## PbO, 2D sheet
PBE0@PBE results
theoretical E_gap: 4.23 eV

## GaNO4 (space group I-4, tetragonal)
LDA results
C13: 55.09 GPa
C33: 73.85 GPa
C44: 34.97 GPa

## α-quartz SiO2, ε_biax = +2% in the (0001) plane, all other strains zero
GGA-PBE results
remark: without LO-TO splitting
highest-frequency Γ mode without LO–TO splitting: 1144 cm^-1
lab value: unstrained SiO2 (P3221): highest zone-centre phonon 1157 cm⁻¹ (1.5 K, infrared reflectivity fit)

## SnWTe4 (space group P3m1, trigonal)
LDA results
remark: doubtful: it includes the strain energy of another functional's geometry
formation energy per atom: 0.13 eV atom⁻¹

## BiCuSCl2 (space group Cmcm, orthorhombic)
r2SCAN+D3(BJ) results
cell length a: 4.010 Å
b-axis length: 12.55 Å
c-axis lattice parameter: 8.473 Å
ρ_calc: 5.846 g/cm³
mean nearest-neighbour (NN) spacing: 2.543 Å
lab value: a = 3.969, b = 12.786, c = 8.597 Å (X-ray diffraction on powder and single crystals, on the paper's own axes)

## PbBaPI (space group Pmm2, orthorhombic), 1.5 GPa
GGA-PBE results
cell length a: 4.262 Å
b-axis length: 5.075 Å
c-axis lattice parameter: 8.322 Å
ρ_calc: 4.634 g/cm³
mean nearest-neighbour (NN) spacing: 2.948 Å
minimum first-shell coordination distance d_min of P: 2.713 Å

## HgSr2B2O6 (space group R-3m, rhombohedral), biaxial ε_∥ = -2%, (0001) plane
r²SCAN results
cell length a: 5.161 Å
c-axis lattice parameter: 18.40 Å
ρ_calc: 5.792 g/cm³
mean nearest-neighbour (NN) spacing: 1.695 Å
minimum first-shell coordination distance d_min of B: 1.376 Å
largest B–ligand distance in the first coordination shell: 1.376 Å

## Al2Ga3BN6 (space group P3m1, trigonal)
GGA-PBE results
cell length a: 3.095 Å
c-axis lattice parameter: 15.12 Å
ρ_calc: 4.737 g/cm³
mean nearest-neighbour (NN) spacing: 1.838 Å